Computed values

r2SCANh run on zinc-blende ZnSe (F-43m) finished: volume per atom = 22.7 Å^3/atom; vs lab value: volume 22.76 Å³/atom (diffraction)
r2SCAN meta-GGA run on Ba2NiH5 (Pmn2_1) finished: crystal density = 4.58 g/cm³, formation energy with respect to competing phases = 0 meV atom⁻¹, cohesive energy per atom = 3.08 eV per atom
DFT (PBE) run on ScCo3Si2 (P6/mmm) finished: net magnetic moment μ = 0.00 μB/atom
r2SCAN+rVV10 run on NiTa2Se2S3 (C2/m) finished: crystal density = 7.53 g/cm³, formation energy with respect to competing phases = 68 meV atom⁻¹, cohesive energy per atom = 5.45 eV per atom, DOS at the Fermi level = 0.38 per eV per atom
r2SCAN meta-GGA run on NdRhSi (I4_1md) finished: heat of formation = -0.99 eV per atom
r2SCAN meta-GGA run on Li5BeAsS2 (P3m1) finished: crystal density = 2.25 g/cm³, formation energy with respect to competing phases = 43 meV atom⁻¹, cohesive energy per atom = 3.43 eV per atom
r2SCAN meta-GGA run on Fe3Rh (P4/mmm) finished: net magnetic moment μ = 2.41 μB/atom; vs lab value: Fe0.75Rh0.25 (alloy): saturation moment per atom 2.39 μB (0 K)
r2SCAN+rVV10 run on PNH3Cl3 (P2_1/m) finished: net magnetic moment μ = 0.00 μB/atom
r2SCAN meta-GGA run on Li2Eu2Be3F12 (P2_13) (remark: the magnetic order is undecided) finished: largest site-resolved magnetic moment = 6.82 Bohr magnetons, magnetisation μ0M = 0.76 T
r2SCAN meta-GGA run on Mg2MnPI3 (Pmm2) finished: heat of formation = -0.98 eV per atom
a learned potential, on a structure that the potential relaxed and DFT didn't run on PtAl3 (I-4) finished: volume after relaxation with a machine-learning interatomic potential instead of DFT = 15.92 Å^3/atom, ΔEf with both energy and relaxation from an ML potential instead of DFT = -0.634 eV per atom, ΔE_MLIP vs. competing phases (MLIP-relaxed, not DFT-relaxed) = 79 meV atom⁻¹
r2SCAN+rVV10 run on MgHg3Se4 (P-4m2) finished: theoretical electronic band gap = 0.12 eV